Calculated properties

Ag3In2Sn3 [R-3m] by MACE-MPA-0 (machine-learned potential) → lowest optical phonon at the zone centre (negative if imaginary) -47.10 cm⁻¹
ZnMn2SnO6 [R3], spins ferromagnetic by r2SCAN+rVV10 → hole mass (harmonic mean over directions) 0.666 m_e, largest spin moment on one atom 4.077 μB
In4SiS3 [Cmmm] by LDA (remark: doubtful: it includes the strain energy of another functional's geometry) → energy relative to the I4/mmm order 27.91 meV/atom
Pt6GaGe [I-42m], +0.8% biaxial strain in the (001) plane by HISS+SOC → calculated band gap 0.00 eV
ErSb2O4Cl [P4/mmm] by GGA-PBEsol → energy of formation -2.08 eV/atom
MgCd4S4Te [I-4m2] by MACE-MPA-0 (machine-learned potential) → energy of formation -0.75 eV/atom
SiO2 [P6222], +1.2% uniaxial strain parallel to [0001] by r²SCAN → calculated smallest direct gap 6.425 eV; vs lab value: unstrained SiO2 (P42/mnm): optical gap = 8.75 eV (single crystal, 290 K, optical absorption threshold)
Mg2In3MnS8 [R-3m] by SevenNet-l3i5 (machine-learned potential) → volume 22.2 Å³/atom
MgCd3 [Pmmn], using the MgAg3 cell parameters by GGA-PBEsol (remark: doubtful) → refractive index at 589 nm 3.599
Pb2Zn5S7 [R3m] by HISS → calculated smallest direct gap 1.349 eV, hole mass (harmonic mean over directions) 2.406 m_e
pyrite-type PdF2 by r²SCAN → density of states within about 0.4 eV of the Fermi level 0.738 states/eV per atom
C6H4F4Br2N2 [P-1] by r2SCAN+D3(BJ) (remark: doubtful) → mean electron mass 5.61 m_e